Simulation summary

Gd2Mo2O7 (space group Fd-3m) by WC -> magnetic moment per atom 1.64 μB per atom [measured: saturation moment per atom 1.436 μB (cubic pyrochlore, powder, 2.5 K, magnetisation)]
HfZrVSe$_{6}$, 2D slab by DFT (LDA) -> magnetic moment per atom 0.12 μB per atom
FeB-type MnB (space group Pnma, #62), ε$_{biax}$ = +3% in the (001) plane by DFT-PBEsol -> magnetic moment per atom 0.91 μB per atom [measured: unstrained MnB (Pnma): saturation moment per atom 0.96 μB]
Li$_{4}$Cu$_{2}$Mn$_{2}$O$_{7}$ (space group C2/m, #12) by DFT-r2SCAN -> magnetic moment per atom 0.50 μB per atom
Fe$_{6}$CoPt (space group P4/mmm, #123) by DFT-r2SCAN -> magnetic moment per atom 2.45 μB per atom
beta-MnO$_{2}$ (space group P4$_{2}$/mnm, #136), ε$_{biax}$ = -1.5% in the (100) plane by r2SCAN+rVV10 -> magnetic moment per atom 0.00 μB per atom
H$_{2}$FeO$_{2}$, 2D slab by DFT (LDA) -> magnetic moment per atom 0.80 μB per atom
TiVSe2Te2, sheet, +1% biaxial strain in its plane by DFT-PBEsol -> magnetic moment per atom 0.22 μB per atom
GdInPb (space group P6$_{3}$/mmc, #194), in the GdAgPb lattice by DFT-PBE -> magnetic moment per atom 2.32 μB per atom
rock-salt MnO (space group Fm-3m) by LDA (VWN) (remark: not the ground state) -> magnetic moment per atom 2.31 μB per atom
Hf$_{3}$Ni$_{4}$Ge$_{2}$Si$_{2}$ (space group Immm, #71) by DFT-PBE -> magnetic moment per atom 0.00 μB per atom
ZrWNi (space group Imma, #74), antiferromagnetic order between adjacent (010) planes by DFT-r2SCAN -> magnetic moment per atom 0.00 μB per atom
K$_{2}$VSi$_{3}$O$_{9}$ (space group R3, #146) by DFT-r2SCAN -> magnetic moment per atom 0.07 μB per atom
Mn2NiCuSb2 (space group R3m), -0.8% uniaxial strain along [0001] by DFT-PBE -> magnetic moment per atom 1.45 μB per atom
NiO (space group Fm-3m), -0.75% biaxial strain in the (001) plane by LDA (VWN) (remark: not the ground state) -> magnetic moment per atom 0.00 μB per atom
TaVO$_{4}$ (space group Cmmm, #65), in the TaNbO$_{4}$ lattice by DFT-PBE -> magnetic moment per atom 0.31 μB per atom
Sr$_{2}$TiRuO$_{6}$ (space group I4/m, #87), in the Sr$_{2}$ZrRuO$_{6}$ lattice by DFT-PBE -> magnetic moment per atom 0.20 μB per atom
Li2MnN2 (space group P-3m1), +0.75% uniaxial strain along [1-100] by LAK -> magnetic moment per atom 0.60 μB per atom
MnZnTe2 (space group R3m) by DFT (LDA) (remark: not the ground state) -> magnetic moment per atom 1.18 μB per atom
TaReS3Se (space group P3m1) by DFT (LDA) -> magnetic moment per atom 0.00 μB per atom
Mn$_{3}$Ru$_{3}$In$_{2}$C$_{2}$ (space group P4mm, #99) by DFT-r2SCAN -> magnetic moment per atom 0.85 μB per atom
Cs$_{2}$NaCrF$_{6}$ (space group Fm$\bar{3}$m, #225) by DFT (LDA) -> magnetic moment per atom 0.30 μB per atom
CrPbO$_{4}$ (space group Cmmm, #65), ε$_{biax}$ = -0.5% in the (001) plane by DFT (LDA) -> magnetic moment per atom 0.33 μB per atom
AgCrF3 (space group I4/mcm), spins ferromagnetic by PBE+U -> magnetic moment per atom 0.75 μB per atom
SrCaV$_{2}$O$_{6}$ (space group P4/mmm, #123) by DFT-PBE (remark: doubtful) -> magnetic moment per atom 0.07 μB per atom
NaLaRu$_{2}$O$_{6}$ (space group I$\bar{4}$2m, #121) by LAK -> magnetic moment per atom 0.40 μB per atom
SrAuMnAs$_{2}$ (space group I$\bar{4}$m2, #119), +1.8% [001]/[100] shear strain by DFT-PBEsol -> magnetic moment per atom 0.80 μB per atom
NiBr$_{2}$ (space group R$\bar{3}$m, #166) by LDA+U -> magnetic moment per atom 0.67 μB per atom
AgRu$_{3}$ (space group Pm$\bar{3}$m, #221) by PW91 -> magnetic moment per atom 0.37 μB per atom
Ni$_{3}$CoN (space group R3m, #160) by DFT-PBE -> magnetic moment per atom 0.07 μB per atom
MnBN$_{2}$ (space group P$\bar{3}$m1, #164), under an applied pressure of 8 GPa by DFT (LDA) (remark: doubtful) -> magnetic moment per atom 0.00 μB per atom
AgNi (space group P4/mmm, #123), uniaxial strain ε = -1.2% along [001] by DFT-r2SCAN -> magnetic moment per atom 0.20 μB per atom